First-principles data

formula; space group; system; method; result; experimental value
Ag(NH₃)Br; #11; -; r²SCAN+rVV10; "density 4.24 g/cm³; energy above competing phases 64 meV/atom; cohesive energy 3.17 eV/atom"; -
Rb₂VRh₃As₄; #132; -; r²SCAN+rVV10; "density 6.11 g/cm³; energy above competing phases 55 meV/atom; cohesive energy 4.25 eV/atom; states at Fermi level 0.28 per eV per atom"; -
Re3Be2Si4; C2; -; r²SCAN; formation energy -0.40 eV/atom; -
GaSCl; Pca21; -; PBE; "density 2.61 g/cm³; energy above competing phases 4 meV/atom; cohesive energy 3.28 eV/atom"; -
CsYZnF₆; #74; -; r²SCAN; net magnetic moment 0.00 μB/atom; -
CoFeVO5; C2/c; element: Co; PBEsol+U+V; "mean U by linear response 7.92 eV; mean V to the ligands by linear response 1.06 eV; d share of the valence-band top by PBEsol+U+V 17 %"; -
rubidium metaborate; #36; -; r²SCAN+rVV10; volume 15.6 Å³/atom; RbBO2 (R-3c): volume 16.12 Å³/atom (293 K, diffraction)
Bi₂TeSe₂; #156; -; a Pourbaix diagram (r²SCAN+rVV10, with tabulated energies of ions and oxides); "largest share of its atoms other than O and H that dissolve or leave as gas at pH 1 from −0.7 to 0.7 V 100 %; volume of the solids with oxygen that it turns into where it is least stable at pH 1 from −0.7 to 0.7 V, over its own 0.0; largest driving force to decompose in water at pH 1 from −0.7 to 0.7 V 0.59 eV per atom"; -
NaBaH₃; #221; -; r²SCAN; "density 3.54 g/cm³; energy above competing phases 31 meV/atom; cohesive energy 2.49 eV/atom"; -
Cs₂Li₃GaO₄; #72; -; PBE; net magnetic moment 0.00 μB/atom; -
PtB; I4/mmm; -; PBE; "shear modulus 72 GPa; Young's modulus 192 GPa"; -
AgScTe₂; #156; -; HSE06; calculated band gap 1.32 eV; -
LiNi₃O₄; #139; -; r²SCAN; "density 5.97 g/cm³; energy above competing phases 33 meV/atom; cohesive energy 4.69 eV/atom; states at Fermi level 0.14 per eV per atom"; -
Na3Cu2SbO6; C2/m; -; r²SCAN; formation energy -1.46 eV/atom; -
Ni4Be3B; Im-3m; -; r²SCAN; net magnetic moment 0.12 μB/atom; -
Re4Os5Pd; Amm2; -; r²SCAN; bulk modulus 392 GPa; -